Calculated properties

K2NiF4-type ZrSr2O4 ((001)-plane biaxial strain: -3%) was studied in PET-OMat-S (machine-learned potential), where its volume per atom equals 15.2 Å³/atom.
Measurements on Si (Fd-3m) at ambient pressure find a volume of 20.02 Å³/atom (298 K, diffraction). Within DFT-PBE, simple cubic elemental silicon (external pressure of 10 GPa) is found to have a volume per atom of 15.0 Å³/atom.